* (11-20) PdPtSbSn surface (space group No. 156), thickness t = 4.1 Å: GGA-PBEsol calculated band gap 0.0 eV
* Zn3CdSe4 (space group I-42m): r2SCAN+D4 calculated band gap 1.8 eV; vs experiment: Zn3CdSe4 (alloy, F-43m): band gap = 2.46 eV (film, 15 K, photoluminescence)
* (11-20) AlH3 surface (space group No. 167), thickness t = 11.0 Å: GGA-PBEsol calculated band gap 1.9 eV; vs experiment: bulk AlH3 (R-3c): optical gap = 3.72 eV (powder, UV-vis diffuse reflectance absorption edge)
* ScSbSTe2 (space group Cm), sheet, 1 layer: HSEsol calculated band gap 0.8 eV
* (001) diamond cubic Si surface, slab thickness 16.3 Å, H-passivated: HSE06@PBE calculated band gap 1.5 eV; vs experiment: bulk Si (cubic, Fd-3m): band gap = 1.12 eV (298 K)
* LiCa (space group No. 123): AM05 calculated band gap 0.0 eV
* Ta3Nb3AsP5 (space group No. 8): r2SCANh calculated band gap 0.0 eV
* HgGeSe2 (space group No. 31): HSE06 hybrid DFT (remark: doubtful: the k-points may have missed a band edge, or a crossing of bands) calculated band gap 1.0 eV
* B2 FeRh (space group Pm-3m), (110) surface, 8.5 Å film: GGA-PBE calculated band gap 0.0 eV
* (001) InTaS2Se2 surface (space group No. 14), thickness t = 12.7 Å: GGA-PBE calculated band gap 0.3 eV
* α-PbO2-type SnO2 (space group Pbcn), (001) surface, 13.1 Å film: DFT-LDA calculated band gap 0.5 eV; vs experiment: SnO2 (Pbcn): band gap = 3.74 eV (film, optical transmission)
* Si5C3 (space group No. 215): PBE0 calculated band gap 0.0 eV